Task: estimate the DFT (PBEsol) result for GeN2Zn (P3m1).
Answer: density 5.967 g/cm³ and mean distance to the nearest neighbour 1.881 Å

As measured, GaP (F-43m) has a density of 4.1 g/cm³.
Task: estimate the DFT (PBE) result for rock-salt GaP.
Answer: density 4.870 g/cm³, mean distance to the nearest neighbour 2.580 Å, lattice constant a 5.160 Å and shortest distance from Ga to another atom 2.580 Å

Q: What does DFT (PBE) give for MgN2Sn (P3m1)?
A: The density is 4.911 g/cm³, the mean distance to the nearest neighbour is 2.065 Å, the lattice constant a is 3.453 Å, the lattice constant c is 5.599 Å and the mean distance from the Sn site to its first shell of neighbours is 2.010 Å.

Task: estimate the DFT-LDA result for Co7Ge6Zr4 (Im-3m).
Answer: density 8.771 g/cm³, mean distance to the nearest neighbour 2.468 Å, lattice constant a 7.716 Å and mean distance from the Zr site to its 12 nearest neighbours 2.754 Å

Q: What does DFT (PBEsol) give for Ag7InS4 (C2/m)?
A: The density is 5.928 g/cm³, the mean distance to the nearest neighbour is 2.391 Å, the lattice constant a is 8.913 Å, the lattice constant b is 6.282 Å, the lattice constant c is 10.74 Å and the β of the conventional cell is 111.6 °.

Task: estimate the DFT (PBEsol) result for AsCe2GaSb4 (Cmmm).
Answer: density 8.029 g/cm³, mean distance to the nearest neighbour 3.093 Å, lattice constant a 6.244 Å, lattice constant b 19.36 Å and lattice constant c 6.239 Å

In the lab, unstrained PbTe (Fm-3m) shows a density of 8.16 g/cm³ (given as specific gravity).
Task: estimate the DFT (PBEsol) result for rock-salt PbTe (Fm-3m) (+2% biaxial strain in the (001) plane).
Answer: density 8.001 g/cm³, mean distance to the nearest neighbour 3.217 Å, shortest distance from Te to its first shell of neighbours 3.217 Å, longest distance from Te to its first shell of neighbours 3.286 Å and strain normal to the (001) plane -0.154 %

When CsF3Sr (Pm-3m) is measured, a = 4.75 Å.
Q: What does DFT-LDA give for cubic perovskite CsF3Sr?
A: The density is 4.574 g/cm³, the mean distance to the nearest neighbour is 2.519 Å, the lattice constant a is 4.653 Å and the mean distance from the Sr site to its 6 nearest neighbours is 2.327 Å.

Task: estimate the DFT (PBEsol) result for ordered Cd0.5Zn0.5Se (P63mc).
Answer: density 5.522 g/cm³, mean distance to the nearest neighbour 2.494 Å, lattice constant a 4.130 Å, lattice constant c 13.67 Å and mean distance from the Cd site to its 4 nearest neighbours 2.605 Å

Task: estimate the DFT (PBEsol) result for Se4Tl3V (I-43m) ((001) plane strained biaxially by -3%).
Answer: density 7.571 g/cm³, mean distance to the nearest neighbour 2.576 Å, shortest distance from Se to its first shell of neighbours 2.271 Å, longest distance from Se to its first shell of neighbours 2.271 Å and strain normal to the (001) plane 2.099 %

Task: estimate the PBE+D3(BJ) result for GaBNAs (P-6m2).
Answer: density 4.195 g/cm³, mean distance to the nearest neighbour 1.901 Å, lattice constant a 3.292 Å, lattice constant c 7.147 Å and mean distance from the Ga site to its 3 nearest neighbours 1.901 Å

Task: estimate the DFT (PBEsol) result for C2Ge2Hf3Sn (Pmm2).
Answer: density 8.321 g/cm³, mean distance to the nearest neighbour 2.268 Å, lattice constant a 3.450 Å, lattice constant b 3.890 Å, lattice constant c 12.24 Å and mean distance from the Hf site to its 2 nearest neighbours 2.134 Å

Q: What does PBE+D3(BJ) give for CuO2Sn (P4mm)?
A: The density is 5.811 g/cm³, the mean distance to the nearest neighbour is 2.031 Å, the lattice constant a is 3.846 Å, the lattice constant c is 4.138 Å and the mean distance from the Cu site to its 4 nearest neighbours is 1.954 Å.

Experimentally, GaLi2Rh (F-43m) has a = 6.032 Å.
Task: estimate the DFT (PBE) result for GaLi2Rh (F-43m).
Answer: density 5.693 g/cm³, mean distance to the nearest neighbour 2.605 Å, lattice constant a 6.015 Å and mean distance from the Rh site to its 8 nearest neighbours 2.605 Å

Q: What does DFT (PBEsol) give for LaLiO2 (C2/m)?
A: The density is 4.218 g/cm³, the mean distance to the nearest neighbour is 1.944 Å, the lattice constant a is 6.471 Å, the lattice constant b is 3.736 Å, the lattice constant c is 6.178 Å and the β of the conventional cell is 110.4 °.

Task: estimate the DFT-LDA result for BaCaO6Zr2 (Pm).
Answer: density 5.364 g/cm³, mean distance to the nearest neighbour 2.143 Å, lattice constant a 4.186 Å, lattice constant b 5.806 Å, lattice constant c 5.806 Å and β of the conventional cell 90.06 °

Task: estimate the DFT (PBEsol) result for Co3Cu2Ru (Pmmm).
Answer: density 9.911 g/cm³, mean distance to the nearest neighbour 2.426 Å, lattice constant a 2.464 Å, lattice constant b 3.589 Å, lattice constant c 7.672 Å and mean distance from the Cu site to its 12 nearest neighbours 2.545 Å

Q: What does DFT (PBE) give for O4VW (Pc)?
A: The density is 8.088 g/cm³, the mean distance to the nearest neighbour is 2.005 Å, the lattice constant a is 4.940 Å, the lattice constant b is 4.929 Å, the lattice constant c is 5.155 Å and the β of the conventional cell is 102.2 °.

Q: What does DFT (PBE) give for Au5PdSn2 (Pmm2)?
A: The density is 14.52 g/cm³, the mean distance to the nearest neighbour is 2.923 Å, the lattice constant a is 4.828 Å, the lattice constant b is 5.983 Å, the lattice constant c is 5.261 Å and the mean distance from the Au site to its 12 nearest neighbours is 2.998 Å.

Q: What does PBE+D3(BJ) give for BiSb3Se6 (R3m)?
A: The density is 6.531 g/cm³, the mean distance to the nearest neighbour is 2.850 Å, the lattice constant a is 4.054 Å, the lattice constant c is 56.17 Å and the mean distance from the Se site to its first shell of neighbours is 2.909 Å.

Q: What does DFT (PBEsol) give for C6Si5Sn (Cm)?
A: The density is 4.093 g/cm³, the mean distance to the nearest neighbour is 1.897 Å, the lattice constant a is 16.45 Å, the lattice constant b is 3.159 Å, the lattice constant c is 5.482 Å and the β of the conventional cell is 109.5 °.

When SiTi (yeite, FeB type, Pnma) is measured, the density is 4.24 g/cm³ (single crystal, calculated from EBSD cell and empirical formula).
Task: estimate the DFT (PBE) result for SiTi (Fm-3m).
Answer: density 3.818 g/cm³, mean distance to the nearest neighbour 2.547 Å, lattice constant a 5.093 Å and mean distance from the Si site to its 6 nearest neighbours 2.547 Å

Task: estimate the DFT-LDA result for AlAs4Ga2Y (Pm).
Answer: density 4.676 g/cm³, mean distance to the nearest neighbour 2.462 Å, lattice constant a 6.674 Å, lattice constant b 4.049 Å, lattice constant c 7.294 Å and β of the conventional cell 90.51 °

Task: estimate the DFT (PBEsol) result for Ta2W3NbC6 (Cm).
Answer: density 13.81 g/cm³, mean distance to the nearest neighbour 2.201 Å, lattice constant a 5.923 Å, lattice constant b 5.695 Å, lattice constant c 7.827 Å and β of the conventional cell 100.9 °